Formula, Symmetry, System, Theory, Remark, Result, experiment
Rb3Cs3Cl3IBr2 (010) surface, "Cmm2, no. 35", 8.7 Å thick, r²SCAN, doubtful: it includes the strain energy of another functional's geometry, surface energy 0.18 J/m2, -
dolomite-type SrB2SnO6, R-3, "Bi substituting for Sn, 1 in 4", PBE, -, net spin moment of the cell 1 μB; largest spin moment on one atom 0.109 μB, -
YLaO3 (11-20) surface, "P-3m1, no. 164", 7.6 Å thick, PBEsol, -, electron affinity 1.35 eV, -
Sn2Si2Ge3C, Cm, "(010) surface, 7.8 Å film", PBE, -, mean distance to the nearest neighbour 2.235 Å; distance between the film's outermost nuclei 7.560 Å; shortest distance between two atoms 1.818 Å, -
GaInN2, "P-4m2, no. 115", -, PET-OMat-S+D3(BJ) (machine-learned potential), -, volume 13.5 Å³/atom, -
WNbS4, "Pmmn, no. 59", -, PBE+D3(BJ), doubtful, density of states within about 0.4 eV of the Fermi level 0.427 states/eV per atom, -
MnGe, P213, "(001) surface, 4.7 Å film", PBEsol, -, mean distance to the nearest neighbour 2.377 Å; distance between the film's outermost nuclei 3.046 Å; shortest distance between two atoms 2.329 Å, -
La3Mg, -, "(111) film, about 12 Å thick", PBEsol, -, density of states within about 0.2 eV of the Fermi level 1.450 states/eV per atom, -
InZnScO4 (11-20) surface, "R3m, no. 160", 5.1 Å thick, PBEsol, -, calculated smallest direct gap 1.749 eV, -
GeSiN2O, Cm, -, PBE, -, lattice constant a 5.688 Å; lattice constant b 9.200 Å; lattice constant c 5.047 Å; density 3.640 g/cm³; mean distance to the nearest neighbour 1.730 Å; β of the conventional cell 90.52 °, -
PtCuAl4, P4/mmm, "neutral H interstitial, 24-atom cell", r²SCAN+rVV10, -, density of states within about 0.4 eV of the Fermi level 0.305 states/eV per atom, -
GaAlIn2O6, "Cm, no. 8", -, r²SCAN, -, hole mass (harmonic mean over directions) 2.300 m_e, -
SnSi2Ge3, I-4m2, "(100) surface, 6.1 Å film, hydrogen-capped", PBE, -, ionization energy 4.47 eV, -
AgBaO2 (001) surface, "Cmcm, no. 63", 8.7 Å thick, rev-vdW-DF2, -, electron affinity 3.52 eV, -
WMo3Se4Te4, Imm2, -, PBE, -, calculated widest gap near the Fermi level 0.743 eV; calculated gap between filled and empty levels 0.743 eV, -
ZrO2, "Pbcn, no. 60", "v(Zr)[0], Zr-rich environment, 24 atoms per supercell", PBE, -, formation energy 16.77 eV, -
AgCsCl2, "P4/mmm, no. 123", -, PBEsol, -, volume 31.1 Å³/atom, AgCsCl2 (Cmcm): volume 29.84 Å³/atom (diffraction)
Zn3CuNi2 (110) surface, "P4/mmm, no. 123", 5.7 Å thick, MACE-MPA-0 (machine-learned potential), -, surface energy 1.36 J/m2, -
GaSbTe3, "R3m, no. 160", "2D sheet, 2 ML", LDA, -, cleavage energy 0.33 J/m2, -
FeB-type NiY (010) surface, "Pnma, no. 62", 4.1 Å thick, r²SCAN, doubtful, density of states within about 0.2 eV of the Fermi level 0.400 states/eV per atom, -
GeSi3 (11-20) surface, "P3m1, no. 156", "slab thickness 7.7 Å, H-passivated", LDA, -, surface energy relative to the bulk and H2 molecules 0.163 J/m², -
MoPt2-type Pt2V (010) surface, -, 7.6 Å thick, PET-OMat-S (machine-learned potential), -, surface energy 2.54 J/m2, -
Zn2SeTe, "R3m, no. 160", "Bi(Se), with 14.3% bismuth", PBEsol, "doubtful: the moment doesn't fit the electron count, so bands are partly filled on this k-mesh", net spin moment of the cell 0.778 μB; largest spin moment on one atom 0.119 μB, -
tetrataenite (FeNi), -, -, r²SCAN, -, net magnetic moment 1.77 μB/atom, "Fe0.5Ni0.5 (alloy, Fm-3m): saturation moment per atom 1.65 μB (magnetisation)"